First-principles data

[r²SCAN] monoclinic magnesium tungsten oxide MgWO4 in P2/c: calculated energy band gap = 3.38 eV; vs observed: band gap 4.95 eV (77 K, excitation threshold of thermally stimulated luminescence)
[r2SCAN+rVV10] monoclinic rubidium mercury palladium bromide Rb2Hg2PdBr8 in C2/m: calculated energy band gap = 1.64 eV
[r²SCAN] monoclinic SbB3O6 in C2: calculated energy band gap = 4.46 eV
[r²SCAN] rhombohedral SrAl2O7B2 in R-3c: calculated energy band gap = 5.31 eV
[r2SCAN+U] Mn3SiO4F2 in Pnma: calculated energy band gap = 3.03 eV
[r2SCAN+rVV10] monoclinic strontium hafnium sulfide Sr2Hf3S8 in C2/m: calculated energy band gap = 2.01 eV
[r²SCAN] rhombohedral gold indium sulfide AuInS2 in R-3m: calculated energy band gap = 1.26 eV
[r²SCAN] YWN3 in P21/m: calculated energy band gap = 1.75 eV
[r2SCAN+U] AgVF5 in C2/c: calculated energy band gap = 0.96 eV
[r²SCAN] orthorhombic SrP8N14 in Cmcm: calculated energy band gap = 4.68 eV
[r²SCAN] scheelite NbYO4: calculated energy band gap = 4.36 eV; vs observed: NbYO4 (C2/c): optical gap 4.3 eV (luminescence excitation spectrum)
[r2SCAN+rVV10] orthorhombic rubidium silver vanadium selenide Rb2AgVSe4 in Fddd: calculated energy band gap = 1.26 eV
[r²SCAN] α-V2Pb3O8: calculated energy band gap = 3.17 eV
[r²SCAN] Eu2Sn2O7 in Fd-3m: calculated energy band gap = 0.45 eV
[r²SCAN] monoclinic bismuth tungsten oxide Bi2WO6 in C2/m: calculated energy band gap = 2.40 eV
[r²SCAN] hexagonal scandium ruthenium phosphide ScRu6P4 in P-6m2: calculated energy band gap = 0.00 eV
[r2SCAN+rVV10] monoclinic potassium beryllium iodide K2BeI4 in P21/m: calculated energy band gap = 4.48 eV
[r2SCAN+rVV10] Ba2ZrTe2S2 in I4/mmm: calculated energy band gap = 0.23 eV
[r2SCAN+rVV10] orthorhombic BiSeI in Pnma: calculated energy band gap = 1.81 eV; vs observed: band gap 1.32 eV (SbSI type)
[r²SCAN] trigonal calcium aluminum carbide CaAl2C2 in P-3m1: calculated energy band gap = 1.12 eV
[r²SCAN] MgAu2(SO4)4 in Fdd2: calculated energy band gap = 2.29 eV
[r²SCAN] monoclinic SrBON in P21/c: calculated energy band gap = 3.90 eV
[r2SCAN+U] monoclinic manganese chromium oxide Mn5CrO8 in C2/m: calculated energy band gap = 1.17 eV
[r2SCAN+rVV10] monoclinic InRb3OS2 in C2/m: calculated energy band gap = 2.45 eV
[r²SCAN] triclinic lanthanum rhenium oxide La3Re2O9 in P-1: calculated energy band gap = 0.42 eV
[r2SCAN+U] Ag3MnF7 in Cm: calculated energy band gap = 0.18 eV
[r2SCAN+rVV10] CaAl2Te4 in P4/nbm: calculated energy band gap = 1.69 eV
[r²SCAN] orthorhombic neodymium gallium oxide Nd3GaO6 in Cmc21 (remark: 4f levels left out): calculated energy band gap = 4.30 eV
[r²SCAN] monoclinic KBPO4F in Cc: calculated energy band gap = 7.08 eV
[r²SCAN] Cr2GeC MAX phase in P63/mmc: calculated energy band gap = 0.00 eV; vs observed: band gap 0 eV (Cr2AlC type, a metal, no gap)
[r²SCAN] trigonal TlAlS2O8 in P-3m1: calculated energy band gap = 5.62 eV
[r2SCAN+U] tetragonal potassium nickel fluoride K3Ni2F7 in I4/mmm: calculated energy band gap = 5.20 eV